Computed values

| formula | symmetry | system | measured | functional | V/N [Å³/atom] |
|---|---|---|---|---|---|
| NaTi2O4 | No. 1 | - | NaTi2O4 (Pnma): volume = 10.51 Å³/atom (diffraction) | DFT-r2SCAN | 12.3 |
| Na2TiWO4 | No. 51 | - | - | DFT-r2SCAN | 10.2 |
| Tl2SBr6 | No. 225 | - | - | r2SCAN+rVV10 | 29.1 |
| Ta5WSe3 | No. 59 | - | - | DFT-r2SCAN | 19.4 |
| Ca4Mn3SnO12 | No. 11 | - | - | r2SCAN+U | 10.9 |
| Fe8Zn2C | Cmmm | - | - | DFT-r2SCAN | 11.5 |
| Mg2In2Se5 | No. 5 | - | - | r2SCAN+rVV10 | 27.9 |
| BaAlSiH | No. 156 | - | - | r2SCAN+rVV10 | 21.0 |
| KCuH2 | No. 71 | - | - | DFT-r2SCAN | 15.7 |
| sodium tantalum chloride | No. 148 | - | NaTaCl6 (P21/c): volume = 26.33 Å³/atom (diffraction) | DFT-PBE | 29.2 |
| Tl2AuPTe4 | No. 121 | - | - | r2SCAN+rVV10 | 30.1 |
| silver orthovanadate | No. 5 | spin-restricted | Ag3VO4 (C2/c): volume = 14.58 Å³/atom (100 K, diffraction) | DFT-r2SCAN | 14.8 |
| BaMnNiP2 | No. 129 | - | - | DFT-r2SCAN | 19.8 |
| Cs3Cr2F12 | No. 160 | - | - | DFT-PBEsol | 20.2 |
| Zr4CdZn2 | Cmmm | - | - | DFT-r2SCAN | 19.8 |
| K2CrCl4 | I4/mmm | - | - | DFT-r2SCAN | 27.1 |